Task: estimate the EAM (force field) result for WMo6 (space group C2/m).
Answer: B0 277 GPa

Q: What does revPBE give for the (010) surface of Sn3Ge3SeS2Te3 (space group Cm) (6.2 Å film)?
A: The IP is 4.3 eV.

Task: estimate the DFT (PBEsol) result for a neutral Bi vacancy in Na3BiO4 (space group P2/c) (32-atom cell, from the pure elements).
Answer: formation energy E_f 10.4 eV

Task: estimate the DFT (PBEsol) result for the (10-10) surface of MnFe2 (space group P-3m1) (13.6 Å film).
Answer: workfunction 4.2 eV

Q: What does DFT-LDA give for a (010)-oriented orthorhombic ordered Sc0.5Al0.5N surface (space group Pna2_1, No. 33) (13.7 Å film)?
A: The computed VBM–CBM gap is 2.7 eV.

Q: What does MACE-MPA-0+D3(BJ) (machine-learned potential) give for B3 AlP?
A: The average volume per atom is 20 A^3/atom.

Task: estimate the rSCAN result for Ga substituting for Si (site 1 of 2) in Pt8GeSi3 (space group C2/m) (16.7% Ga).
Answer: near-Fermi-level density of states (DOS, window half-width ≈ 0.4 eV) 0.277 states/eV per atom

Q: What does PET-MAD-S 1.6 (machine-learned potential) give for the (11-20) surface of Pb2SnSSe2 (space group P3m1) (8.6 Å film)?
A: The γ_surf is 0.2 J/m^2.

Q: What does r²SCAN+rVV10 give for the point defect Hg_In (site 1 of 3) in trigonal ordered In0.75Ga0.25S (space group P3m1, No. 156) (1 in 12) (remark: doubtful: it includes the strain energy of another functional's geometry)?
A: The substitution energy is 1.8 eV.

Task: estimate the DFT (PBEsol) result for ZrTiSi4 (space group Amm2).
Answer: average volume per atom 15 A^3/atom

Task: estimate the DFT (PBE) result for the (100) surface of β-Ga2O3 (space group C2/m) (6.0 Å film) (remark: doubtful: it includes the strain energy of another functional's geometry).
Answer: γ_surf 0.4 J/m^2

Task: estimate the DFT-LDA result for a 2D sheet of 3R-MoSe2 (2 layers) (remark: doubtful).
Answer: electron affinity 4.2 eV

Task: estimate the DFT (PBEsol) result for the point defect B_Si (site 2 of 4) in monoclinic ordered Ge0.2Si0.8 (space group C2/m, No. 12) (1 in 24).
Answer: a 6.652 Å, b-axis lattice constant 3.840 Å, c 15.86 Å, avg. dopant–NN distance (4 neighbors) 2.098 Å and volume change per atom -2.836 %

Task: estimate the HSE06@PBE result for a (11-20)-oriented trigonal ordered In0.5Ga0.5P surface (space group P3m1, No. 156) (4.0 Å film).
Answer: computed Eg^dir 2.640 eV
As measured, bulk In0.5Ga0.5P (alloy, F-43m) has a band gap of 1.85 eV (direct).

Task: estimate the WC result for a film, in (001) orientation, of N1 Sc1 (about 11 Å thick, with Al for the outermost Sc).
Answer: IP 5.4 eV

Q: What does PBE+D3(BJ) give for a (010)-oriented orthorhombic Mg1 Sb2 Si1 surface (space group Pna2_1, No. 33) (13.5 Å film)?
A: The electron affinity is 3.9 eV.

Q: What does r2SCAN meta-GGA give for a (11-20)-oriented trigonal Ge3 Si2 Sn1 surface (space group P3m1, No. 156) (8.1 Å film, hydrogen-capped)?
A: The electron affinity is 3.3 eV.

Task: estimate the DFT (PBE) result for a (110)-oriented tetragonal B1 C2 Sc2 surface (space group I4/mmm, No. 139) (9.4 Å film).
Answer: near-Fermi-level density of states (DOS, window half-width ≈ 0.2 eV) 0.315 states/eV per atom

Q: What does vdW-DF-cx give for orthorhombic Pd1 Pt1 Si2 (space group Pmc2_1, No. 26)?
A: The near-Fermi-level density of states (DOS, window half-width ≈ 0.2 eV) is 0.273 states/eV per atom.

Task: estimate the HSE06@PBE result for a (010)-oriented orthorhombic Al1 As3 In2 surface (space group Imm2, No. 44) (6.3 Å film).
Answer: electron affinity 4.3 eV

Q: What does DFT (PBE) give for KIn4 (space group I4/mmm)?
A: The average volume per atom is 32 A^3/atom.

Task: estimate the DFT (PBEsol) result for GaAl5Sb3As3 (space group Pm).
Answer: formation energy -0.2 eV atom⁻¹

Q: What does DFT (PBEsol) give for Se substituting for Br in rock-salt AgBr (space group Fm-3m) (1 in 16)?
A: The substitution energy is 1.0 eV.

Task: estimate the DFT-LDA result for a 2D sheet of o-SiP2 (space group Pbam, No. 55) (1 layer).
Answer: IP 5.8 eV

Task: estimate the DFT (PBE) result for bcc Fe (space group Im-3m).
Answer: average volume per atom 11 A^3/atom
Measurements on it find a volume of 11.70 Å³/atom (8 K, diffraction).

Task: estimate the PET-MAD-S 1.6 (machine-learned potential) result for Mg2Cd2ZnHgTe6 (space group C2).
Answer: B0 39 GPa

Q: What does DFT (PBE) give for a (10-10) film of Ti (about 13 Å thick)?
A: The workfunction is 3.6 eV.

Task: estimate the PW91 result for a sheet of WSSe (space group P-3m1) (4 layers).
Answer: IP 5.1 eV

Task: estimate the DFT (PBEsol) result for cubic ordered Mg0.5Zn0.5In2O4 (space group F-43m, No. 216).
Answer: B0 147 GPa

Q: What does r²SCAN+D3(BJ) give for a 2D sheet of rhombohedral O1 Tl2 (space group R-3m, No. 166) (4 layers)?
A: The mean nearest-neighbour distance is 2.533 Å, the out-of-plane distance between the outermost atoms is 22.30 Å and the avg. interlayer spacing is 6.420 Å.

Task: estimate the DFT (PBE) result for a 2D sheet of S1 Se5 Sn1 Ta1 Zr1.
Answer: workfunction 5.3 eV

Q: What does DFT (PBEsol) give for monoclinic ordered Ge1.5SnSi0.5N4 (space group C2, No. 5)?
A: The formation energy is -0.1 eV atom⁻¹.